First-principles data

tetragonal CsAuO (No. 139) was studied in HSE06+D3, where its calculated E_gap equals 2.42 eV.
orthorhombic cesium strontium chloride (No. 62) was studied in r²SCAN+rVV10, where its calculated density equals 3.31 g/cc and its energy of cohesion equals 4.02 eV per atom.
rutile nickel(II) fluoride was studied in r²SCAN+U, where its maximum altermagnetic spin splitting equals 0.40 eV, its average altermagnetic spin splitting equals 0.050 eV and its energy by which the lowest altermagnetic ordering is favored over its best non-AM competitor equals 4.1 meV per magnetic atom.
Within PBEsol, monoclinic K2PH2 (No. 8) is found to have a net magnetic moment μ of 0.00 Bohr magnetons per atom.
CoNS (Pca21) was studied in r2SCAN, where its calculated density equals 5.80 g/cc and its energy of cohesion equals 4.31 eV per atom.
V2Co3RhGa2 (P-4m2) was studied in PBE, where its E_f equals -0.33 eV per atom.
Within HSEsol, LiAgTe (P4/nmm) is found to have a calculated minimum direct band gap of 1.38 eV and a calculated density of 6.28 g/cc.
orthorhombic Pb2HgCrO6 (No. 36) was studied in HSE06, where its calculated E_gap equals 2.59 eV.
monoclinic RbMgZrF7 (No. 11) was studied in r2SCAN, where its atomic volume equals 13.0 Å³ per atom.
Within r2SCAN, monoclinic BaMnP2 (No. 11) is found to have a calculated density of 4.52 g/cc, a formation energy ΔEcp relative to the most competing phases of 89 meV atom⁻¹, an energy of cohesion of 3.95 eV per atom and a density of states at the Fermi level of 0.07 per eV per atom.
monoclinic K4PbO3 (No. 4) was studied in PBEsol, where its atomic volume equals 23.3 Å³ per atom. In experiments on K4PbO3 (Pbca), the volume is 21.81 Å³/atom (diffraction).
Within r2SCAN, cubic Ba2HfNbO6 (No. 225) (remark: the magnetic order is undecided) is found to have a net magnetic moment μ of 0.00 Bohr magnetons per atom.
Within r2SCAN, tetragonal ZrWCo4Ga2 (No. 141) is found to have an atomic volume of 13.2 Å³ per atom.
alpha-sodium metavanadate was studied in r²SCAN+rVV10, where its calculated density equals 3.01 g/cc, its formation energy ΔEcp relative to the most competing phases equals -57 meV atom⁻¹ and its energy of cohesion equals 5.44 eV per atom. As measured, it has a density of 2.91 g/cm³ (α, monoclinic, single crystal, calculated from measured cell, X-ray density).
cubic Tl2PdPtF6 (No. 225) was studied in PBE, where its maximum on-site magnetic moment equals 0.56 μ_B, its magnetic polarization J equals 0.00 T and its unsigned degree of spin polarisation at EF equals 80 %.
tetragonal NaLaV2O6 (No. 99) was studied in r²SCAN+U, where its calculated density equals 5.35 g/cc, its formation energy ΔEcp relative to the most competing phases equals 40 meV atom⁻¹ and its density of states at the Fermi level equals 0.11 per eV per atom.